{"formula": "V2W2C3", "sg": "C2/m", "case": "on the lattice of V2Cr2C3", "xc": "AM05", "density of states within about 0.2 eV of the Fermi level [states/eV per atom]": 0.501}
{"formula": "GaCoRuNb", "sg": "F-43m", "xc": "DFT-LDA", "density of states within about 0.2 eV of the Fermi level [states/eV per atom]": 0.836, "mean Fermi velocity [10⁵ m/s]": 2.255, "spin polarisation near the Fermi level [%]": 28.48, "largest spin moment on one atom [μB]": 0.563}
{"formula": "WHf2S5Te", "sg": "P3m1", "xc": "rVV10", "remark": "doubtful", "density of states within about 0.2 eV of the Fermi level [states/eV per atom]": 0.286}
{"formula": "NiSe2", "sg": "R-3m", "case": "on the lattice of NiS2", "xc": "r2SCAN+D3(BJ)", "remark": "doubtful: it relaxed to a cell whose proportions differ from the given one's by over 8%", "density of states within about 0.2 eV of the Fermi level [states/eV per atom]": 0.599, "mean Fermi velocity [10⁵ m/s]": 4.138}
{"formula": "ordered Ta0.5Nb0.5Pd2", "sg": "Cmmm", "xc": "DFT (r2SCAN)", "density of states within about 0.2 eV of the Fermi level [states/eV per atom]": 0.522}
{"formula": "Co6CAs2", "sg": "P-31m", "case": "at 10 GPa", "xc": "DFT (r2SCAN)", "density of states within about 0.2 eV of the Fermi level [states/eV per atom]": 0.664, "spin polarisation near the Fermi level [%]": -35.63, "largest spin moment on one atom [μB]": 1.108}
{"formula": "ZrNb2Se4Te2", "sg": "P-3m1", "xc": "vdW-DF2", "density of states within about 0.2 eV of the Fermi level [states/eV per atom]": 0.672}
{"formula": "CdNi4Y", "sg": "F-43m", "xc": "DFT (r2SCAN)", "density of states within about 0.2 eV of the Fermi level [states/eV per atom]": 0.663}
{"formula": "gamma′-Co3Ti", "xc": "DFT-LDA", "density of states within about 0.2 eV of the Fermi level [states/eV per atom]": 1.411, "mean Fermi velocity [10⁵ m/s]": 2.326, "spin polarisation near the Fermi level [%]": -15.62, "largest spin moment on one atom [μB]": 0.174}
{"formula": "Co3PtCu", "sg": "R3m", "case": "at 7.5 GPa", "xc": "DFT (r2SCAN)", "density of states within about 0.2 eV of the Fermi level [states/eV per atom]": 0.684, "spin polarisation near the Fermi level [%]": -60.06, "largest spin moment on one atom [μB]": 1.958}
{"formula": "TiBiF6", "sg": "R-3", "xc": "DFT-LDA", "density of states within about 0.2 eV of the Fermi level [states/eV per atom]": 0.888, "spin polarisation near the Fermi level [%]": 99.96, "largest spin moment on one atom [μB]": 0.840}
{"formula": "Zn7Pt", "sg": "Fm-3m", "xc": "DFT-LDA", "density of states within about 0.2 eV of the Fermi level [states/eV per atom]": 0.238}
{"formula": "Ag2CeN2", "sg": "P-3m1", "case": "-1.2% biaxial strain in the (0001) plane", "xc": "r2SCAN-L", "density of states within about 0.2 eV of the Fermi level [states/eV per atom]": 0.231, "energy relative to the unstrained cell [meV/atom]": 2.629, "mean in-plane stress, positive in tension [GPa]": -2.139}
{"formula": "PtIrMnTi", "sg": "Pmmm", "xc": "DFT (PBEsol)", "density of states within about 0.2 eV of the Fermi level [states/eV per atom]": 0.880, "mean Fermi velocity [10⁵ m/s]": 3.717, "spin polarisation near the Fermi level [%]": -29.07, "largest spin moment on one atom [μB]": 2.567, "orbital moment of the most magnetic element [μB]": 0.069, "shear modulus (Hill average) [GPa]": 123.2}
{"formula": "CrTa2HfC4", "sg": "C2/m", "xc": "WC", "density of states within about 0.2 eV of the Fermi level [states/eV per atom]": 0.253, "spin polarisation near the Fermi level [%]": -14.48, "largest spin moment on one atom [μB]": 2.269}
{"formula": "In4GaP4Bi", "sg": "R3m", "case": "-3% biaxial strain in the (0001) plane, other dimensions held", "xc": "DFT (r2SCAN)", "density of states within about 0.2 eV of the Fermi level [states/eV per atom]": 0.149, "energy relative to the unstrained cell [meV/atom]": 22.95, "mean in-plane stress, positive in tension [GPa]": -4.760}
{"formula": "Sr2FeTaO6", "sg": "P4/mmm", "case": "+1% biaxial strain in the (001) plane", "xc": "DFT (PBEsol)", "density of states within about 0.2 eV of the Fermi level [states/eV per atom]": 0.281, "spin polarisation near the Fermi level [%]": -42.24, "largest spin moment on one atom [μB]": 3.002, "energy relative to the unstrained cell [meV/atom]": 2.539, "mean in-plane stress, positive in tension [GPa]": 3.538}
{"formula": "tin", "sg": "R-3m", "xc": "optB86b-vdW", "density of states within about 0.2 eV of the Fermi level [states/eV per atom]": 0.548, "mean Fermi velocity [10⁵ m/s]": 12.30}
{"formula": "Ga3Co2", "sg": "P-3m1", "xc": "vdW-DF-cx", "density of states within about 0.2 eV of the Fermi level [states/eV per atom]": 0.831}
{"formula": "Bi2Tl2Ca", "sg": "I4/mmm", "xc": "DFT (PBEsol)", "density of states within about 0.2 eV of the Fermi level [states/eV per atom]": 0.508, "energy relative to the P63/mmc structure [meV/atom]": -50.91}
{"formula": "yttrium antimonide", "sg": "Pm-3m", "case": "on the lattice of LaSb", "xc": "AM05+SOC", "density of states within about 0.2 eV of the Fermi level [states/eV per atom]": 0.845}
{"formula": "Mn3P", "sg": "Cmcm", "xc": "DFT (PBEsol)", "density of states within about 0.2 eV of the Fermi level [states/eV per atom]": 0.887, "spin polarisation near the Fermi level [%]": -19.89, "largest spin moment on one atom [μB]": 1.771}
{"formula": "TiRuBi2O6", "sg": "C2/m", "case": "at 12 GPa", "xc": "WC", "density of states within about 0.2 eV of the Fermi level [states/eV per atom]": 0.322}
{"formula": "Rh2CoFe5", "sg": "I4/mmm", "xc": "DFT-LDA", "density of states within about 0.2 eV of the Fermi level [states/eV per atom]": 0.893, "spin polarisation near the Fermi level [%]": -42.09, "largest spin moment on one atom [μB]": 2.799}
{"formula": "NpS", "sg": "Fm-3m", "case": "+2.4% biaxial strain in the (001) plane", "xc": "HSE12s", "remark": "doubtful: the cells may be in different spin or electronic states, so their differences needn't come from the stated change", "density of states within about 0.2 eV of the Fermi level [states/eV per atom]": 1.066, "spin polarisation near the Fermi level [%]": 69.63, "largest spin moment on one atom [μB]": 3.752, "energy relative to the unstrained cell [meV/atom]": -18.39, "mean in-plane stress, positive in tension [GPa]": 3.008, "experimental value": "unstrained NpS (Fm-3m): ordered moment 0.9 μB (for Np)"}
{"formula": "InB3N3Sb", "sg": "Cm", "xc": "HSE12s", "remark": "doubtful: it relaxed to a cell whose proportions differ from the given one's by over 8%", "density of states within about 0.2 eV of the Fermi level [states/eV per atom]": 0.180}
{"formula": "TbCuAs2", "sg": "P4/nmm", "case": "+1.5% biaxial strain in the (001) plane", "xc": "DFT (PBEsol)", "density of states within about 0.2 eV of the Fermi level [states/eV per atom]": 1.926, "spin polarisation near the Fermi level [%]": -83.68, "largest spin moment on one atom [μB]": 5.915, "energy relative to the unstrained cell [meV/atom]": 4.391, "mean in-plane stress, positive in tension [GPa]": 2.426}
{"formula": "Al3Te2Se2", "sg": "C2/m", "case": "+1.5% biaxial strain in the (100) plane", "xc": "hybrid DFT (HSE06)", "density of states within about 0.2 eV of the Fermi level [states/eV per atom]": 0.212, "energy relative to the unstrained cell [meV/atom]": 3.541, "mean in-plane stress, positive in tension [GPa]": 1.550}
{"formula": "Al6Ga2Mn", "sg": "P-62m", "case": "+1% uniaxial strain along [0001]", "xc": "hybrid DFT (HSE06)", "density of states within about 0.2 eV of the Fermi level [states/eV per atom]": 0.252, "energy relative to the unstrained cell [meV/atom]": 0.693, "uniaxial stress, positive in tension [GPa]": 1.236}
{"formula": "Ni3Pt4Pd", "sg": "I4/mmm", "xc": "DFT (PBEsol)", "density of states within about 0.2 eV of the Fermi level [states/eV per atom]": 1.527, "spin polarisation near the Fermi level [%]": -31.74, "largest spin moment on one atom [μB]": 0.728}
{"formula": "NbIr", "sg": "P2/m", "xc": "BEEF-vdW", "density of states within about 0.2 eV of the Fermi level [states/eV per atom]": 0.996}
{"formula": "NbO2", "sg": "I41/amd", "case": "+1.5% biaxial strain in the (001) plane", "xc": "LAK", "density of states within about 0.2 eV of the Fermi level [states/eV per atom]": 0.264}